formula	space group	system	functional	remark	result	lab value
trigonal GeSi3	P3m1, #156	neutral silicon-site vacancy (VSi) (site 4 of 9), supercell size: 48 atoms, chemical potential limit: Si-rich	SevenNet-l3i5 (machine-learned potential)	-	formation energy E_f 1.70 eV	-
monoclinic Zn6SSe5	Cm, #8	-	Stillinger-Weber (force field)	-	volume per atom 22.3 Å3/atom	-
monoclinic BiSb3S3Te3	Cm, #8	-	PBE+D3(BJ)	-	cell length a 7.127 Å; unit cell dimension b 4.114 Å; lattice parameter c 19.12 Å	-
trigonal tin oxide (SnO2)	P3121, #152	(0001) face, thickness t = 6.3 Å	MACE-MPA-0 (machine-learned potential)	-	E_surf 0.62 J/m²	-
Ni2GaBi	Pmn21	-	GGA-PBE	-	volume per atom 16.3 Å3/atom	-
Bi3SbSe3Te3	-	sheet	HSE	doubtful	electron affinity χ 4.59 eV	-
orthorhombic lead silicide (Pb3Si5)	Pmm2, #25	phosphorus at the silicon position (PSi) (site 2 of 5), substituted fraction x = 1/20	r²SCAN	-	DOS near EF (about ±0.4 eV) 0.297 states/eV per atom	-
(100)-oriented costibite CoSbS surface	-	thickness t = 3.6 Å	GGA-PBEsol	-	nearest-neighbor distance averaged over all atoms 2.237 Å; distance between the top and bottom atomic planes of the slab 2.538 Å; smallest interatomic separation 2.116 Å	-
(110)-oriented rocksalt ScBi surface	-	thickness t = 8.4 Å	GGA-PBEsol	-	nearest-neighbor distance averaged over all atoms 2.929 Å; distance between the top and bottom atomic planes of the slab 6.829 Å; smallest interatomic separation 2.859 Å	-
cubic lithium fluoride (LiF)	Fm-3m, #225	(110) face, thickness t = 10.1 Å	PBE+D3(BJ)	-	electron affinity χ 1.09 eV	LiF (Fm-3m): electron affinity = 1 eV (nanostructure, 15 nm nanocrystalline film on Si(001), not epitaxial, (e)
tantalum nitride (TaN)	-	(11-20)-oriented film, approx. thickness 9 Å, Nb instead of the outermost Ta	GGA-PBEsol	-	DOS near EF (about ±0.2 eV) 0.504 states/eV per atom	-
BaCu2As2	I4/mmm	-	SevenNet-0 (machine-learned potential)	-	volume per atom 20.9 Å3/atom	-
cubic calcium hydride (CaH2)	Fm-3m, #225	(110) face, thickness t = 5.7 Å	DFT-LDA	-	electron affinity χ 2.17 eV	-
orthorhombic nickel germanide (Ni2Ge)	Pnma, #62	(010) face, thickness t = 7.6 Å	DFT-LDA	doubtful: it includes the strain energy of another functional's geometry	E_surf 2.00 J/m²	-
trigonal SnGeSSe3	P3m1, #156	bismuth at the selenium position (BiSe) (site 3 of 3), substituted fraction x = 1/12	r2SCAN+D3(BJ)	-	calculated energy separation between the highest filled and lowest empty states 0.000 eV	-
rhombohedral WSiC2	R3m, #160	gallium at the silicon position (GaSi), substituted fraction x = 1/7	GGA-PBE	-	DOS near EF (about ±0.4 eV) 0.369 states/eV per atom	-
rutile (TiO2)	-	(100) face, thickness t = 9.2 Å	r²SCAN	-	ionization potential (IP) 8.09 eV	TiO2 (P42/mnm): ionisation energy = 8.2 eV ((110) face)
tetragonal aluminum gallium nitride (AlGaN2)	P-4m2, #115	neutral nitrogen-site vacancy (VN) (next to 2 Al and 2 Ga), 32-atom supercell, referenced to the pure elements	r²SCAN	-	formation energy E_f 5.08 eV	-
rhombohedral scandium aluminum nitride (ScAl5N6)	R3, #146	lead at the scandium position (PbSc), substituted fraction x = 1/4	DFT-LDA	-	cell length a 5.512 Å; lattice parameter c 14.98 Å; avg. dopant–NN distance (4 neighbors) 2.245 Å; relative change in volume per atom 1.671 %	-
trigonal cadmium zinc oxide (CdZn2O3)	P3m1, #156	tin at the cadmium position (SnCd), substituted fraction x = 1/4	PBE+D3(BJ)	doubtful: it includes the strain energy of another functional's geometry	ΔE_sub -0.66 eV	-
12R-PbI2	-	freestanding sheet, thickness of 2 layers	PBE+D3(BJ)	-	nearest-neighbor distance averaged over all atoms 3.240 Å; vertical height h between the lowest and highest atoms 10.88 Å; average interlayer distance d 7.058 Å	-
monoclinic SnGeSiN4	P21/m, #11	-	r2SCAN+D3(BJ)	-	lowest q = 0 optical phonon frequency ν_opt (minus sign if imaginary) 91.38 cm-1	-
rhombohedral Ga3Al2P4As	R3m, #160	-	GGA-PBE	-	mh* (harmonic average over directions) 0.227 mₑ; shear modulus (VRH average) 47.43 GPa; Hill-averaged Young's modulus 117.8 GPa; elastic stiffness c11 147.8 GPa; elastic stiffness c12 44.80 GPa	-
MgCl2	P42/mnm	under -1% of biaxial strain in the (001) plane	HSE06@PBE	-	calculated largest spacing between adjacent energy levels near the Fermi level 5.984 eV; calculated energy separation between the highest filled and lowest empty states 5.984 eV	unstrained MgCl2 (R-3m): band gap = 9.2 eV
(110)-oriented β-ThCl4 surface	-	thickness t = 11.9 Å	r²SCAN	-	ionization potential (IP) 8.53 eV	-
(001)-oriented B1 KCl surface	-	thickness t = 18.7 Å	GGA-PBEsol	-	E_surf 0.13 J/m²	surface energy = 0.11 J/m² (single crystal, (001) face, 298 K, in air, cleavage)
orthorhombic silver antimonide (Ag3Sb)	Pmmn, #59	(100) face, thickness t = 7.4 Å	PBEsol+D3	-	work function Φ 4.68 eV	-
tetragonal In2Ga3PAs4	I-4m2, #119	-	GGA-PBEsol	-	B0 65 GPa	-
rhombohedral titanium tantalum silicide (TiTaSi2)	R-3m, #166	neutral titanium interstitial (Ti_i), supercell of 28 atoms	LAK	-	DOS near EF (about ±0.4 eV) 0.533 states/eV per atom	-
rhombohedral lithium bismuth oxide (LiBiO3)	R-3c, #167	nitrogen at the oxygen position (NO), 16.7% N substitution	RPBE	-	total spin moment per cell 1 μ_B; largest local spin magnetic moment μ_spin 0.988 μ_B	-
orthorhombic titanium niobium germanide (TiNbGe4)	F222, #22	neutral germanium-site vacancy (VGe) (14-fold site), supercell of 36 atoms	r²SCAN	-	DOS near EF (about ±0.4 eV) 0.344 states/eV per atom	-
B1 ZrN	-	-	AM05	-	DOS near EF (about ±0.2 eV) 0.316 states/eV per atom; average Fermi velocity 10.67 10⁵ m/s	-